Crystal & Symmetry & System & Functional & Remark & Result & experiment \\
\hline
Hf$_3$Pd & No. 223 & - & HSE & - & DOS within ~0.2 eV of E$_F$ 0.831 states/eV per atom & - \\
Co$_2$Fe$_2$Ni$_2$Pt & No. 12 & on the lattice of Fe2PtPd2Ni2 & GGA-PBEsol & - & DOS within ~0.2 eV of E$_F$ 1.119 states/eV per atom; spin polarization around the Fermi energy -70.77 %; maximum site-projected spin moment 2.862 Bohr magnetons & - \\
AlMn$_3$Ta$_2$ & No. 123 & - & r2SCAN+SOC & - & DOS within ~0.2 eV of E$_F$ 0.459 states/eV per atom; maximum site-projected spin moment 3.280 Bohr magnetons; maximum on-site orbital magnetic moment (absolute value) 0.014 Bohr magnetons & - \\
MnS2 & P-3m1 & +1.2% biaxial strain in the (0001) plane & LDA & - & DOS within ~0.2 eV of E$_F$ 0.724 states/eV per atom; Fermi-surface average of v$_F$ 3.012 10⁵ m/s; spin polarization around the Fermi energy -37.35 %; maximum site-projected spin moment 2.324 Bohr magnetons; MAE (positive for easy axis) -0.072 meV per atom; magnetocrystalline anisotropy energy density (positive for an easy axis) -0.763 MJ/m³ & unstrained MnS2 (pyrite, Pa-3): ordered moment 5 μB (for Mn) \\
Ti2TaSn & P42/mmc & -1% biaxial strain in the (001) plane & optB88-vdW & - & DOS within ~0.2 eV of E$_F$ 1.645 states/eV per atom & - \\
S (sulphur) & No. 139 & - & rev-vdW-DF2 & - & DOS within ~0.2 eV of E$_F$ 0.336 states/eV per atom; Fermi-surface average of v$_F$ 8.558 10⁵ m/s; VRH shear modulus G 13.16 GPa; Hill Young's modulus E$_H$ 34.05 GPa; elastic stiffness c11 100.5 GPa; elastic stiffness c12 0.87 GPa & S (Fddd): Young's modulus 19.4 GPa; S (orthorhombic, Fddd): shear modulus 5.3 GPa (single crystal, 298 K, isotropic aggregate value) \\
Sn$_{4}$FeAl$_{2}$O & P-3m1 & - & GGA-PBEsol & - & DOS within ~0.2 eV of E$_F$ 0.616 states/eV per atom; spin polarization around the Fermi energy -17.78 %; maximum site-projected spin moment 1.931 Bohr magnetons & - \\
Al$_2$CuTi$_2$ & No. 107 & -2% biaxial strain in the (001) plane & GGA-PBEsol & - & DOS within ~0.2 eV of E$_F$ 0.684 states/eV per atom; E(ε) − E(0) 5.541 meV per atom; mean in-plane stress σ$_∥$ (positive = tensile) -3.018 GPa & - \\
AgCo & No. 166 & - & LDA & - & DOS within ~0.2 eV of E$_F$ 1.228 states/eV per atom; Fermi-surface average of v$_F$ 3.044 10⁵ m/s; spin polarization around the Fermi energy -75.13 %; maximum site-projected spin moment 1.712 Bohr magnetons; MAE (positive for easy axis) -0.109 meV per atom; magnetocrystalline anisotropy energy density (positive for an easy axis) -1.272 MJ/m³ & - \\
CoPt$_3$ & No. 221 & - & HSE & - & DOS within ~0.2 eV of E$_F$ 0.443 states/eV per atom; spin polarization around the Fermi energy 11.97 %; maximum site-projected spin moment 2.421 Bohr magnetons & ordered moment 1.64 μB (for Co, polarized neutron diffraction) \\
Hf$_2$S$_5$SnTe & No. 156 & +4.5% biaxial strain in the (0001) plane & r2SCAN+D3(BJ) & doubtful: the average over energy may be far from the value at the Fermi level itself, and can even change the other way & DOS within ~0.2 eV of E$_F$ 0.058 states/eV per atom & - \\
MoOBr$_2$ (molybdenum(IV) oxybromide) & No. 12 & at 6 GPa & r2SCAN+rVV10 & - & DOS within ~0.2 eV of E$_F$ 0.349 states/eV per atom & - \\
TaMnPd2 & I4/mmm & - & WC & not the ground state & DOS within ~0.2 eV of E$_F$ 0.647 states/eV per atom; Fermi-surface average of v$_F$ 4.339 10⁵ m/s; spin polarization around the Fermi energy -43.88 %; maximum site-projected spin moment 2.749 Bohr magnetons & - \\
Bi$_2$LaSi & No. 123 & - & r2SCAN+rVV10 & doubtful & DOS within ~0.2 eV of E$_F$ 0.621 states/eV per atom; Fermi-surface average of v$_F$ 6.941 10⁵ m/s & - \\
Co$_3$Ge$_4$Zr & No. 6 & - & optPBE-vdW & - & DOS within ~0.2 eV of E$_F$ 0.637 states/eV per atom & - \\
Ca3ScAu4 & P4/mmm & -4.5% biaxial strain in the (001) plane & r²SCAN & - & DOS within ~0.2 eV of E$_F$ 0.633 states/eV per atom; mean in-plane stress σ$_∥$ (positive = tensile) -4.611 GPa & - \\